First-principles data

compound & symmetry & system & expt. & theory & result \\
\hline
LiInHf$_2$O$_6$ & R3 & - & - & PBEsol & mass per unit volume 7.923 g cm⁻³; average nearest-neighbor distance 2.042 Å; lattice parameter a 5.376 Å; c-axis lattice parameter 14.44 Å; mean distance between the hafnium site and the 6 closest atoms 2.083 Å \\
willemite-II Si$_3$N$_4$ & - & - & Si3N4 (phase not stated): density = 3.1 g/cm³ (bulk) & PBEsol & mass per unit volume 3.435 g cm⁻³; average nearest-neighbor distance 1.752 Å; lattice parameter a 6.474 Å; mean distance between the silicon site and the 4 closest atoms 1.752 Å \\
Li2MgTl & Fm-3m & - & a = 6.803 Å (diffraction) & PBEsol & mass per unit volume 5.417 g cm⁻³; average nearest-neighbor distance 2.890 Å; lattice parameter a 6.675 Å; mean distance between the thallium site and the 8 closest atoms 2.890 Å \\
WSnSSe$_3$ & P3m1 & - & - & PBE+D3(BJ) & mass per unit volume 7.317 g cm⁻³; average nearest-neighbor distance 2.604 Å; lattice parameter a 3.433 Å; c-axis lattice parameter 12.71 Å; mean distance between the tin site and the 6 closest atoms 2.706 Å \\
Ti$_3$MoN$_2$ & Pc & - & - & PBE & mass per unit volume 5.935 g cm⁻³; average nearest-neighbor distance 2.057 Å; lattice parameter a 5.229 Å; cell parameter along the b axis 5.862 Å; c-axis lattice parameter 5.303 Å; β angle of the conventional unit cell 112.9 degrees \\
LaGa$_3$ & Pm-3m & - & - & PBEsol & mass per unit volume 6.809 g cm⁻³; average nearest-neighbor distance 3.108 Å; lattice parameter a 4.395 Å; mean distance between the lanthanum site and the 12 closest atoms 3.108 Å \\
MnFeCo$_3$Pd$_3$ & R-3m & - & - & PBEsol & mass per unit volume 9.971 g cm⁻³; average nearest-neighbor distance 2.609 Å; lattice parameter a 5.239 Å; c-axis lattice parameter 12.75 Å; mean distance between the palladium site and the 12 closest atoms 2.614 Å \\
InAuSb$_2$ & P3m1 & - & - & PBEsol & mass per unit volume 7.391 g cm⁻³; average nearest-neighbor distance 2.704 Å; lattice parameter a 4.503 Å; c-axis lattice parameter 21.31 Å; mean distance between the gold site and the 4 closest atoms 2.664 Å \\
Ba$_2$CeWS$_6$ & P4/mmm & - & - & PBEsol & mass per unit volume 5.280 g cm⁻³; average nearest-neighbor distance 2.650 Å; lattice parameter a 4.992 Å; c-axis lattice parameter 9.984 Å; mean distance between the tungsten site and the 6 closest atoms 2.450 Å \\
BiAs$_3$Se$_2$Te$_4$ & Imm2 & - & - & PBEsol & mass per unit volume 7.022 g cm⁻³; average nearest-neighbor distance 2.874 Å; lattice parameter a 4.101 Å; cell parameter along the b axis 5.977 Å; c-axis lattice parameter 21.27 Å; mean distance between the arsenic site and the 6 closest atoms 2.928 Å \\
Sn$_2$BiTaO$_6$ & Pmm2 & - & - & rev-vdW-DF2 & mass per unit volume 7.250 g cm⁻³; average nearest-neighbor distance 2.071 Å; lattice parameter a 3.888 Å; cell parameter along the b axis 7.978 Å; c-axis lattice parameter 5.342 Å; mean distance between the tin site and the 6 closest atoms 2.549 Å \\
InAlO$_3$ & R3 & - & - & PBE & mass per unit volume 5.827 g cm⁻³; average nearest-neighbor distance 1.964 Å; lattice parameter a 5.216 Å; c-axis lattice parameter 27.54 Å \\
ordered Ga$_{0.5}$Al$_{0.5}$BP$_2$ & Pmm2 & - & - & rVV10 & mass per unit volume 2.482 g cm⁻³; average nearest-neighbor distance 1.971 Å; lattice parameter a 3.513 Å; cell parameter along the b axis 7.286 Å; c-axis lattice parameter 6.333 Å; average P-site bond length (first coordination sphere) 1.924 Å \\
GeS & Cmcm & - & GeS (amorphous): density = 3.31 g/cm³ & rev-vdW-DF2 & mass per unit volume 4.309 g cm⁻³; average nearest-neighbor distance 2.387 Å; lattice parameter a 3.865 Å; cell parameter along the b axis 10.80 Å; c-axis lattice parameter 3.866 Å; mean distance between the germanium site and the 5 closest atoms 2.666 Å \\
GaAl$_2$P$_3$ & Cmc2$_1$ & Cmc21 order with 44% unlike pairs & - & PBE & mass per unit volume 2.870 g cm⁻³; average nearest-neighbor distance 2.380 Å; lattice parameter a 3.889 Å; cell parameter along the b axis 20.18 Å; c-axis lattice parameter 6.388 Å \\
Pb$_2$CaCl$_6$ & I4/mmm & - & - & PBE & mass per unit volume 4.024 g cm⁻³; average nearest-neighbor distance 2.791 Å; lattice parameter a 5.569 Å; c-axis lattice parameter 17.76 Å; mean distance between the lead site and the 4 closest atoms 2.904 Å \\